wurtzite-stannite Cu2CdGeS4 in Pmn21, on the r2SCAN structure / LC-ωPBE / computed E$_{gap}$ 6.49 eV; vs experiment: band gap 2.05 eV (orthorhombic wurtzite-like, quoted from earlier experiment)
BaNd$_2$Ti$_3$O$_{10}$ in P2$_1$/m, using r2SCAN+D4 cell and atomic positions / r2SCAN (remark: it relaxed far from the starting structure) / ε$_∞$ 4.90
Nowotny–Juza LiCdP / vdW-DF3-opt2 / lattice constant a 6.077 angstrom; vs experiment: a = 6.089 Å (powder X-ray diffraction)
Tl$_2$Hg$_3$Se$_4$ in C2/c / optB88-vdW / average volume per atom 29.2 Å³ per atom; vs experiment: volume 27.26 Å³/atom (293 K, diffraction)
alpha-tungsten(VI) chloride / BEEF-vdW, with its ensemble's spread / ΔH$_f$ -1.01 eV atom⁻¹; vs experiment: formation enthalpy -593.7 kJ/mol (298.15 K)
β-nickel monoaluminide / HSEsol / isotropic shear modulus 88.4 GPa / E$_{iso}$ 228 GPa / Poisson's ratio of a randomly oriented polycrystal 0.291 / elastic constant C$_{11}$ 250 GPa / elastic constant C$_{12}$ 149 GPa / elastic constant C$_{13}$ 149 GPa; vs experiment: shear modulus 76 GPa, Young's modulus 195 GPa (single crystal, scanning acoustic microscopy and depth-sensing indentation), Poisson's ratio 0.313 (298 K), C11 212 GPa, C12 137 GPa
rock salt strontium monoselenide / B3LYP / computed E$_{gap}$ 3.66 eV; vs experiment: optical gap 3.73 eV (NaCl type, 300 K, absorption edge)
natisite-type Li$_2$TiGeO$_5$, using the r²SCAN-relaxed structure / r²SCAN with independent particles and r²SCAN's gap, at long wavelengths / n 1.93 / Δn 0.0928
dolomite calcium magnesium dicarbonate in R$\bar{3}$ / r²SCANh / computed E$_{gap}$ 6.94 eV
BeTe in F-43m / optB88-vdW / computed E$_{gap}$ 2.11 eV; vs experiment: band gap 2.8 eV (indirect)
2H-molybdenum(IV) selenide / LAK / elastic constant C$_{33}$ 31.0 GPa / elastic constant C$_{44}$ 7.3 GPa / elastic constant C$_{66}$ 60.0 GPa; vs experiment: C33 54.9 GPa (femtosecond pump-probe), C44 18.8 GPa (single crystal, micro-Brillouin light scattering), C66 71 GPa (single crystal, micro-Brillouin light scattering)
tetrapotassium hexaniobate in Pna2$_1$ / PBE0 / computed smallest direct band-gap energy E$_g$,dir 5.15 eV; vs experiment: band gap 3.4 eV (layered structure)
Ba3Tb2P4S16 in Pbcn / MS2 / ΔH$_f$ -1.31 eV atom⁻¹
sillenite bismuth silicon oxide / r²SCAN0 / computed smallest direct band-gap energy E$_g$,dir 5.02 eV
K2Sn2S5 in C2/c, on the r2SCAN+rVV10 structure / G0W0 from r²SCAN, plus r²SCAN's shift by spin-orbit coupling / computed smallest direct band-gap energy E$_g$,dir 3.00 eV
CeRu4Sb12 in Im-3, cubic / RPBE / ΔH$_f$ -0.31 eV atom⁻¹